[our DFT code (PBEsol)] Si: the Si(001) surface with 1 B and 4 Cl added, structure 56fa09: energy relative to the starting structure = -1.09 eV
[r2SCAN meta-GGA] HfCuSi (Pnma, orthorhombic): enthalpy of formation = -0.6 eV per atom
[r2SCAN+rVV10] CsCeO2F (P4/mmm, tetragonal): V/N = 18 Å^3/atom
[r2SCAN+rVV10] YBiCl6 (R3, rhombohedral): me* = 5.80 m₀
[r2SCAN meta-GGA] Sc2Ti8As11(0001) surface (P-6m2, hexagonal): E_surf = 0.6 J/m^2
[r2SCAN meta-GGA] LuAlS3 (Pnma, orthorhombic): ρ_calc = 3.99 g cm⁻³, decomposition energy (negative if stable) = 11 meV/atom, cohesive energy per atom = 5.13 eV per atom
[VASP (PBEsol with hybrid band edges)] AlN, doped with 10^18 cm⁻³ Cd, grown at 1400 °C with anion share 1: acceptor depth = 1.58 eV
[RPBE adsorption energies and vibrations in a desorption rate by detailed balance] Pt/Ir(111), 150 °C: thermal desorption temperature = 276 K
[r2SCAN+rVV10] Ta2Si (I4/mcm), (101) surface: E_surf = 3.1 J/m^2
[the study of a defect (r2SCAN, against HSE06's band edges)] Hg2Ta2O7 (Fd-3m, cubic), substitutional Ti on the Ta site: mid-gap defect formation energy in the most favourable chemical-potential limit = 1.78 eV
[our DFT code (r2SCAN)] SnS, doped with 10^18.5 cm⁻³ Na, grown at 300 °C with anion share 1 and 10^−2 bar of hydrogen, annealed at 250 °C (remark: hydrogen from H2 or its compound with the anion, whichever gives it the lower chemical potential; in holes, at the solubility limit): log10 of the maximum achievable doping in cm⁻³ = 20.09
[our DFT code (PBEsol)] SiO2: α-quartz with 1 N and 2 H added, and 1 O removed, structure 001f5f: energy relative to the starting structure = -0.18 eV
[our DFT code (PBE) with saddles] 2-nm TiN containing (Al, P) co-doped Σ5(210) grain boundaries: log10 of the time-to-failure (TTF) in h = 4.45, E_sol(Cu) = 1.06 eV, Cu migration barrier = 0.828 eV, specific grain-boundary energy = -0.809 J/m^2
[r2SCAN+rVV10] CaAu2O4 (I41/a, tetragonal): magnetization M = 0.0 μB per atom
[r2SCAN meta-GGA] Lu5Pt2In (I4/mcm): max. atomic moment = 0.03 μB, magnetization = 0.02 T, magnitude of the spin polarization at the Fermi level = 6 %
[r2SCAN+rVV10] Ba3Nb8O13 (Cmmm, orthorhombic): V/N = 13 Å^3/atom
[GGA-PBEsol] TiN-gated HfO2(1.9 nm)/SiO2(0.7 nm) incorporating 3 oxygen-plane N, 2 Al plus 2 Ga in the contact plane, and 1 second-plane O: interfacial separation energy = 5.79 J/m^2
[r2SCAN meta-GGA] NaB2AsO6 (R-3, rhombohedral), element: Na: Eb of the most loosely bound Na atom = 6.16 eV, extraction voltage of the most weakly bound Na atom = 6.16 V, effective volume of the most weakly bound Na atom = 1.4 Å3, change in net cell magnetisation due to a single neutral Na vacancy = 1 μB, Na deintercalation onset voltage = 6.16 V
[r2SCAN meta-GGA] L21 Pd2ZrAl(211) surface: WF = 3.9 eV
[r2SCAN meta-GGA] ScAl3O6 (R3): enthalpy of formation = -3.4 eV per atom
[r2SCAN meta-GGA] YCo2B2 (I4/mmm, tetragonal): V/N = 12 Å^3/atom; vs experiment: volume 11.84 Å³/atom (diffraction)
[r2SCAN meta-GGA] CuMg2O2F (R-3m, rhombohedral): modulus of rigidity (G) = 28.2 GPa, E-modulus = 77.3 GPa
[GGA-PBEsol] LaRhBi (Pnma, orthorhombic): enthalpy of formation = -0.8 eV per atom
[HSE (32% exact exchange)] tin defect in Al10Ga36In2N48: ΔE_mix (unstrained binary reference) = 22 meV per cation
[r2SCAN meta-GGA] Ba3AlN3 (P63/m, hexagonal): magnetization M = 0.0 μB per atom
[r2SCAN meta-GGA] NaBaPtSb (F-43m), (331) surface (remark: perhaps lowered by a distortion): E_surf = 0.1 J/m^2
[r2SCAN meta-GGA] RaNiSi(001) surface (P4/nmm, tetragonal), NSP calculation: WF = 2.5 eV
[r2SCAN meta-GGA] InSnF3 (P4/nmm): conduction-band density of states effective mass = 2.00 m₀, lightest principal electron mass = 0.60 m₀, largest principal value of the conduction-band effective mass tensor = 0.74 m₀, energy separation to the next conduction band at the CBM = 0.51 eV, m*_DOS,h = 8.24 m₀, effective hole mass mh* along the direction of smallest mass = 1.70 m₀
[DD-r2SCANH with spin-orbit coupling] ordered Cs0.4Li0.6F (P321, trigonal): energy by which the lowest direct gap exceeds the band gap with the DD-r2SCANH functional = 0.25 eV
[VASP (PBE, rigid bands)] H/Ge3/H stack at +0.5% strain and 4E12 electrons/cm²: Stark shift of the band gap = -18 meV, applied gate voltage = 1.12 V
[r2SCAN+D4] SiNI (Pca21, orthorhombic): ρ_calc = 4.41 g cm⁻³, decomposition energy (negative if stable) = 95 meV/atom
[r2SCAN+rVV10] Cs3Ta6Sn2Sb8 (R-3m, rhombohedral): theoretical bandgap energy = 0.0 eV